According to vdW-DF3-opt2, CdAl₂S₄ (R-3m, rhombohedral) has an atomic volume of 21.5 Å³ per atom. In the lab, CdAl2S4 (I-4) shows a volume of 22.82 Å³/atom (diffraction).
At the HSE06 hybrid DFT level, K₂Na₂GeO₄ (C2/m, monoclinic) shows an atomic volume of 14.5 Å³ per atom.
At the DFT (PBEsol) level, Ti₂GeO (R3m, rhombohedral) shows an atomic volume of 12.5 Å³ per atom.
At the PET-MAD-S 1.6 (machine-learned potential) level, Ti₃VAl₂N₂ (P3m1, trigonal) shows an atomic volume of 12.7 Å³ per atom.
At the r2SCANh level, ScAlN₂ (P-4m2, tetragonal) (under an applied pressure of 8 GPa) shows an atomic volume of 11.8 Å³ per atom.
According to DFT-LDA, SrCuGe (P6₃/mmc, hexagonal) (under biaxial strain of -0.8% in the (11-20) plane) has an atomic volume of 21.9 Å³ per atom.
According to AM05, MgCd3Se4 (P-43m) has an atomic volume of 27.9 Å³ per atom.
At the optB88-vdW level, CaHN (I4mm, tetragonal) shows an atomic volume of 11.8 Å³ per atom.
According to PET-OMat-S (machine-learned potential), MnFe₃Ag₂Al₆ (I4mm, tetragonal) has an atomic volume of 13.6 Å³ per atom.
At the HSE06 hybrid DFT level, NbTi2SiC4 (P3m1) shows an atomic volume of 12.5 Å³ per atom.
According to EAM (force field), Ti₃Co₆NiPt₂ (C2/m, monoclinic) (remark: doubtful: it relaxed to a cell whose proportions differ from the given one's by over 8%) has an atomic volume of 13.1 Å³ per atom.
At the PET-OMat-S+D3(BJ) (machine-learned potential) level, SbO₂F (Cc, monoclinic) shows an atomic volume of 12.7 Å³ per atom.
According to HISS, InYScAl (F-43m, cubic) has an atomic volume of 22.8 Å³ per atom.
At the HISS+SOC level, C40 NbSi₂ (P6₄22, hexagonal) shows an atomic volume of 14.3 Å³ per atom. Experiment gives NbSi2 (P6422) a volume of 14.60 Å³/atom (diffraction).
According to r2SCAN+SOC, HfTiOS (P-3m1, trigonal) has an atomic volume of 13.3 Å³ per atom.
According to SOGGA11, Ac2O3 (P-3m1) has an atomic volume of 17.9 Å³ per atom. In the lab, it shows a volume of 18.16 Å³/atom (diffraction).
According to DFT-LDA, Ga₄NAs₂Sb (I-4, tetragonal) has an atomic volume of 20.1 Å³ per atom.
According to r2SCAN+D3(BJ), SbI₃Br₂Cl₆ (P-1, triclinic) has an atomic volume of 33.4 Å³ per atom.
At the r2SCAN meta-GGA level, BaMg₂Au (Cmcm, orthorhombic) shows an atomic volume of 28.5 Å³ per atom.
At the DFT (PBEsol) level, HfVTi₂N₄ (Pmmm, orthorhombic) shows an atomic volume of 9.7 Å³ per atom.
According to PET-OMAD-S (machine-learned potential), TiSi₃C₄ (P3m1, trigonal) (+2.4% [0001] uniaxial strain) has an atomic volume of 11.2 Å³ per atom.
At the r2SCAN+rVV10 level, Zr₂WS₂Se₄ (P3m1, trigonal) shows an atomic volume of 22.9 Å³ per atom.
According to vdW-DF, BaN₆ (P2₁/m, monoclinic) has an atomic volume of 17.5 Å³ per atom.
According to optB88-vdW, LaZr₂Ir₂ (I4/mmm, tetragonal) (under an applied pressure of 1 GPa) has an atomic volume of 22.8 Å³ per atom.
According to optPBE-vdW, TiTa₃C₂P₂ (P3m1, trigonal) has an atomic volume of 13.5 Å³ per atom.
At the HSE06+D3(BJ) level, ZrPtSe₂Te₂ (P3m1, trigonal) shows an atomic volume of 23.5 Å³ per atom.
According to PET-MAD-S 1.6 (machine-learned potential), Pd₉Al₂In (Immm, orthorhombic) has an atomic volume of 15.0 Å³ per atom.
According to DFT (PBEsol), CdZnGa₆ (P4/mmm, tetragonal) has an atomic volume of 17.8 Å³ per atom.
At the DFT (PBEsol) level, Nb2WMo (P4mm) shows an atomic volume of 16.4 Å³ per atom.
According to PET-OMat-S (machine-learned potential), InAl₄P₂N₃ (R3m, rhombohedral) has an atomic volume of 15.3 Å³ per atom.
At the vdW-DF-cx level, Cd₄Zn₂Al (I4/mmm, tetragonal) (remark: doubtful: it relaxed to a cell whose proportions differ from the given one's by over 8%) shows an atomic volume of 20.2 Å³ per atom.
According to r2SCAN+SOC, Nb₃Ga (Pmmn, orthorhombic) has an atomic volume of 17.3 Å³ per atom. In the lab, Nb3Ga (Pm-3n) shows a volume of 17.21 Å³/atom (diffraction).